Simulation summary

Crystal & Symmetry & System & Method & Remark & Result & experimental value \\
\hline
Pb1 S1 Se1 Sn1 & #166 & (0001) biaxial strain, ε = -3% & HSE & - & energy relative to the unstrained cell 13.44 meV/atom; mean in-plane stress, positive in tension -2.280 GPa & - \\
Al1 Na1 Se3 Sn1 Te1 & #1 & pressure: 4 GPa & r²SCAN & - & volume 26.9 Å³ per atom & - \\
SnSi2 & Imma & -0.75% biaxial strain in the (001) plane & GGA-PBEsol & - & volume 23.8 Å³ per atom & - \\
Ca1 Cd2 Pd1 Pt1 & #63 & - & r²SCAN & - & lowest optical phonon at the zone centre (negative if imaginary) 30.78 cm⁻¹ & - \\
Pb3 Pt2 Se2 Te3 & #160 & - & DFT-LDA & - & density of states within about 0.2 eV of the Fermi level 0.417 states/eV per atom & - \\
Cd1 Fe1 Pt2 & #123 & - & GGA-PBEsol & - & volume 15.0 Å³ per atom & - \\
F6 Ge4 S1 & #146 & pressure: 1.5 GPa & r²SCAN+D3(BJ) & - & calculated smallest direct gap 3.423 eV & - \\
ordered Cd$_{0.5}$Hg$_{0.5}$O & #166 & - & GGA-PBEsol & - & elastic constant C33 276.2 GPa; elastic constant C44 1.66 GPa; Poisson's ratio (Hill average) 0.433 & - \\
As1 Ga1 S1 Se3 & #1 & - & DFT-LDA & - & formation energy -0.20 eV per atom & - \\
calcium zirconium trioxide (CaZrO$_3$) & #167 & - & r²SCAN & - & volume 13.2 Å³ per atom & CaZrO3 (Pm-3m): volume 12.99 Å³/atom (diffraction) \\
NiRhAl2 & Fm-3m & - & PET-OMat-S (machine-learned potential) & - & lowest optical phonon at the zone centre (negative if imaginary) 164.3 cm⁻¹ & - \\
dilithium peroxide (LiO) & #12 & - & DFT-LDA & - & volume 8.5 Å³ per atom & LiO (P63/mmc): volume 8.47 Å³/atom (diffraction) \\
CsInF2Cl2 & P4/mmm & - & PET-MAD-S 1.6 (machine-learned potential) & - & shear modulus (Hill average) 19.17 GPa; Young's modulus (Hill average) 50.01 GPa; elastic constant C11 108.3 GPa; elastic constant C12 15.58 GPa; elastic constant C13 26.22 GPa; elastic constant C33 49.56 GPa & - \\
Ag3 Bi1 O6 Tl2 & #12 & - & HSE & - & transverse speed of sound in a polycrystal 1.652 km/s; elastic Debye temperature 216.7 K & - \\
Bi1 Cs1 Li4 Rb1 Sb1 & #25 & pressure: 2 GPa & PET-OMat-S (machine-learned potential) & without LO-TO splitting & highest zone-center phonon 404 cm⁻¹ & - \\
1T-PtSe2 & P-3m1 & +1.5% uniaxial strain along [11-20] & LAK & - & calculated band gap 0.00 eV & PtSe2 (1T, P-3m1): band gap 0.62 eV (film, bilayer, scanning tunneling spectroscopy) \\
Ca1 La1 Si2 & #63 & - & GGA-PBEsol & - & volume 24.0 Å³ per atom & - \\
MnCoTe & F-43m & +3% uniaxial strain along [111] & GGA-PBEsol & without LO-TO splitting & highest zone-center phonon 253 cm⁻¹ & - \\
Ta5Cr & P-3m1 & - & PBEsol+DMFT & - & largest lasting moment of a d shell in the paramagnet 0.486 μB; largest instantaneous moment of a d shell 2.071 μB; mass enhancement of the quasiparticles 1.109 & - \\
ordered ZnS$_{0.25}$Se$_{0.75}$ & #215 & - & PBEsol0 & - & calculated smallest direct gap 3.084 eV & - \\
Ba4 Pt1 & #10 & - & PET-OMat-S (machine-learned potential) & - & formation energy -0.40 eV per atom & - \\
ruthenium tetraoxide (RuO$_4$) & #121 & pressure: 3 GPa & vdW-DF3-opt2 & - & volume 13.3 Å³ per atom & - \\
Al2B2P3As & P3m1 & - & DFT-LDA & - & formation energy -0.18 eV per atom & - \\
Mo1 Ni1 O3 & #148 & - & r²SCAN & - & lattice constant a 4.865 Å; lattice constant c 14.88 Å; density 6.619 g/cm³; mean distance to the nearest neighbour 1.962 Å; shortest distance from Ni to its first shell of neighbours 1.954 Å; longest distance from Ni to its first shell of neighbours 2.114 Å & - \\
Ag1 Co2 Y1 & #123 & with the lattice vectors of ScCo$_2$Ag & SCAN+rVV10 & doubtful: it relaxed to a cell whose proportions differ from the given one's by over 8% & density of states within about 0.2 eV of the Fermi level 0.529 states/eV per atom; mean Fermi velocity 3.687 10⁵ m/s; spin polarisation near the Fermi level -35.47 %; largest spin moment on one atom 1.362 μB & - \\
Sn2P2TeSe & Imm2 & - & PET-OMat-S (machine-learned potential) & - & volume 26.2 Å³ per atom & - \\
Ni2 Ti1 & #63 & - & MEAM (force field) & doubtful: it relaxed to a cell whose proportions differ from the given one's by over 8%; without LO-TO splitting & highest zone-center phonon 302 cm⁻¹ & - \\
As1 B1 In1 P1 & #25 & - & GGA-PBEsol & - & volume 18.7 Å³ per atom & - \\
In3 S4 Ta1 & #217 & - & HSE & doubtful & hole mass (harmonic mean over directions) 1.686 m_e & - \\
L21 CrCo$_2$Al & - & - & rSCAN & - & calculated band gap 0.00 eV & band gap 0 eV (L2_1, metallic, no gap) \\
As1 Ru1 Sb1 & #31 & - & r²SCAN & - & calculated band gap 0.41 eV & - \\
InGa2Sb3 & Cmc21 & - & PET-MAD-S 1.6 (machine-learned potential) & - & shear modulus (Hill average) 26.04 GPa; Young's modulus (Hill average) 65.61 GPa; Poisson's ratio (Hill average) 0.260; Vickers hardness (empirical estimate) 3.932 GPa; longitudinal speed of sound in a polycrystal 3.801 km/s; transverse speed of sound in a polycrystal 2.165 km/s & - \\